First-principles data

## Hf₂Mg₃N₆Ta (C2/m, monoclinic), (100) face, 6.6 Å film
DFT-r2SCAN results
mean nearest-neighbour distance: 2.130 Å
z_max − z_min of the slab's atomic positions: 4.499 Å
shortest interatomic distance: 2.082 Å

## rutile hafnium(IV) oxide (P4₂/mnm, tetragonal)
DFT (LDA) results
mean atomic volume: 12.1 Å³/atom
measured: HfO2 (P21/c): volume = 11.53 Å³/atom (diffraction)

## hexagonal GST147 (P3̄m1, trigonal), Co_Ge, 1 in 4
rVV10 results
substitution energy E_sub: 1.23 eV

## Pt₃Se₈Sn (P3̄m1, trigonal), neutral Pt_Se (site 1 of 4), 36-atom cell
SCAN+rVV10 results
mean density of states in a window of roughly ±0.4 eV centred on EF: 0.099 states/eV per atom

## Al₄PtSi (R3̄m, rhombohedral), (101̄0) face, 6.1 Å film
DFT-r2SCAN results
mean density of states in a window of roughly ±0.2 eV centred on EF: 0.327 states/eV per atom

## NbMo3S8 (Cm)
rVV10 results
mean density of states in a window of roughly ±0.4 eV centred on EF: 0.327 states/eV per atom

## Bi₂InTe₄ (R3̄m, rhombohedral)
r²SCAN+D4 results
ΔEf: -0.28 eV per atom

## Au₃Sb₂ (P2₁/c, monoclinic), neutral Sbᵢ, 30-atom cell
DFT-r2SCAN results
remark: doubtful: the cell, or its vacuum, may be too small for this result
mean density of states in a window of roughly ±0.4 eV centred on EF: 0.388 states/eV per atom

## lithium titanium pyrophosphate (P2₁, monoclinic), neutral V_Ti, 44-atom cell
DFT-r2SCAN results
remark: doubtful: a label or description may not fit the structure that was computed
average outward relaxation of the first-neighbor shell around the defect: 0.170 Å

## Sb6SSe3Te5 (Cm), sheet, 2 layers
DFT (LDA) results
calculated band gap: 0.37 eV

## Cl₄K₂Ni (I4/mmm, tetragonal), (001) face, 15.0 Å film
DFT-HSE06 results
ionization potential: 6.42 eV

## SrFeN2 (P21/c), (010) surface, 15.3 Å film
r²SCAN+rVV10 results
remark: doubtful: it includes the strain energy of another functional's geometry
surface energy per unit area: 1.22 J m-2

## Cu2MoTe4 (I-4), neutral Te vacancy, 35-atom cell, from the pure elements
MACE-MPA-0 (machine-learned potential) results
remark: doubtful: it includes the strain energy of another functional's geometry
formation enthalpy: 2.22 eV

## S₆SnZr₂ (P3̄m1, trigonal), Te_S (site 3 of 3), 1 in 24
rVV10 results
calculated largest energy gap near the Fermi level: 0.456 eV
calculated electronic gap between occupied and empty levels: 0.456 eV

## Mg2Rh (P-62m), In substituting for Mg (12-fold site), 1 in 18
DFT-PBEsol results
mean density of states in a window of roughly ±0.4 eV centred on EF: 0.362 states/eV per atom

## GePdTi (P6̄m2, hexagonal), (112̄0) face, 10.6 Å film
DFT-r2SCAN results
mean nearest-neighbour distance: 2.574 Å
z_max − z_min of the slab's atomic positions: 8.819 Å
shortest interatomic distance: 2.424 Å